Calculated properties

[PBEsol] In₃CsBr₄ (Cmmm, No. 65), using the TlIn₃Br₄ cell parameters (remark: without LO-TO splitting): highest Γ-point phonon frequency = 113 cm-1
[r²SCAN] ordered SrCaMgSb₁.₅As₀.₅ (Cm, No. 8): volume per atom = 31 Å³/atom
[r²SCAN] ordered Ba₁.₅Sr₀.₅N₂I (P1, No. 1) (remark: without LO-TO splitting): highest Γ-point phonon frequency = 1271 cm-1
[r²SCAN] ε-InAu₃, uniaxial strain ∥ [001]: -1%: electronic DOS in a window of about ±0.2 eV centered on the Fermi energy = 0.298 states/eV per atom
[PBEsol] MoB2 (I41/amd): (ρλ)_ab = 5.374 10⁻¹⁶ Ω m², ρλ along the c-axis = 10.21 10⁻¹⁶ Ω m², ν_VRH = 0.274, polycrystalline P-wave velocity = 8.623 km/s, transverse elastic wave velocity in the polycrystal = 4.815 km/s, elastic Debye temperature θD = 779.7 K [expt.: MoB2 (phase not stated): Debye temperature = 534 K (calorimetric, low temperature, acoustic modes only convention, low-temperature heat capacity)]
[r²SCAN] 33R-SiC (R3m, No. 160), biaxial ε∥ = -1%, (112̄0) plane: energy relative to the unstrained structure = 3.762 meV atom⁻¹, average of the two in-plane principal stresses (tension taken as positive) = -5.913 GPa
[PBEsol] ordered Cs₀.₅Rb₀.₅CdAs (P4mm, No. 99): computed minimum direct band gap = 0.298 eV
[r²SCAN] SnCdMgS₃ (P3m1, No. 156), biaxial ε∥ = +0.5%, (112̄0) plane: energy relative to the unstrained structure = 0.414 meV atom⁻¹, average of the two in-plane principal stresses (tension taken as positive) = 0.625 GPa
[PBEsol] ordered CaZn₀.₂₅Hg₀.₇₅As (P1, No. 1) (remark: doubtful: the gap is so narrow that the bands may be inverted): effective mass of electrons = 0.22 mₑ
[DD-RSH-CAM] ordered Mg₀.₅Cd₀.₅S₀.₅Se₀.₅ (Pmc2₁, No. 26): computed bandgap = 3.5 eV
[PBEsol] anhydrite (CaSO4) (Cmcm), -1.6% uniaxial strain along [100]: volume per atom = 12 Å³/atom [expt.: unstrained CaSO4 (Cmcm): volume = 12.63 Å³/atom (diffraction)]
[PET-OMAD-S (machine-learned potential)] La₄SeO₃ (Pm3̄m, No. 221): volume per atom = 20 Å³/atom
[AM05] RhPt2Al2 (C2/m): volume per atom = 15 Å³/atom
[HSE06] Cs3RbTe2 (P-4m2): B0 = 11 GPa
[HSE06] Bi₃Zn₄Ba₂P (C222, No. 21): volume per atom = 27 Å³/atom
[MACE-MPA-0 (machine-learned potential)] LuAlB2O6 (R-3): volume per atom = 10 Å³/atom
[PBEsol] ZrSnO4 (Cmmm): volume per atom = 13 Å³/atom
[N12] Hg₃Ni₂Zr (P6/mmm, No. 191): heat of formation = 0.2 eV/atom
[PBEsol] ordered Sn₀.₂₅Si₀.₇₅ (P3m1, No. 156), biaxial ε∥ = -0.75%, (0001) plane: volume per atom = 23 Å³/atom
[HSEsol] MoCrTi (Imma, No. 74): electronic DOS in a window of about ±0.4 eV centered on the Fermi energy = 0.434 states/eV per atom, largest normal-mode wavenumber at the simulation cell's Brillouin-zone center = 399.7 cm-1, mixing enthalpy with respect to Fd3̄m TiCr₂ and Fd3̄m TiMo₂ = 30.93 meV atom⁻¹
[LDA] TbCsS₂ (P6₃/mmc, No. 194): maximum atom-resolved spin moment = 6.163 μB
[r²SCAN] Tl₂CaBr₄ (C2/m, No. 12): effective mass of electrons = 0.54 mₑ
[r²SCAN+D3(BJ)] ZrHf₂S₂Se₄ (P3m1, No. 156): effective mass of electrons = 0.63 mₑ
[r²SCAN] TiNa₂TeO₆ (R3̄, No. 148): direction-averaged hole mass mh (harmonic mean) = 2.358 mₑ
[rVV10] D022 Al₃V (I4/mmm, No. 139): computed bandgap = 0.0 eV
[HLE17] GaBPSb (I2₁2₁2₁, No. 24): effective mass of electrons = 0.35 mₑ
[AM05+SOC] VMgO₂ (C2/m, No. 12), +2% uniaxial deformation along [100], cell otherwise fixed: maximum atom-resolved spin moment = 2.282 μB, largest single-atom μ_orb (magnitude) = 0.034 μB
[r²SCAN] MgTe (R3m, No. 160), biaxial ε∥ = +1%, (0001) plane: energy relative to the unstrained structure = 1.401 meV atom⁻¹, average of the two in-plane principal stresses (tension taken as positive) = 0.657 GPa
[TPSS] Ge₄RuP₄ (P1, No. 1), biaxial ε∥ = +3%, (001) plane: computed minimum direct band gap = 1.107 eV
[WC] ZnSr₃ (P4/mmm, No. 123): electronic DOS in a window of about ±0.4 eV centered on the Fermi energy = 0.850 states/eV per atom
[PBEsol] Ca₂SrBaP₂O (I4mm, No. 107): computed bandgap = 0.7 eV
[HSE06] ordered LiTa₀.₅Nb₀.₅Se₃ (R3, No. 146): mass per unit volume = 5.718 g/cm^3, mean nearest-neighbour distance = 2.463 angstrom, lattice parameter along the a axis = 6.588 angstrom, c-axis lattice parameter = 17.65 angstrom, avg. distance from Ta to its 6 NNs = 2.582 angstrom, avg. distance from Nb to its 6 NNs = 2.592 angstrom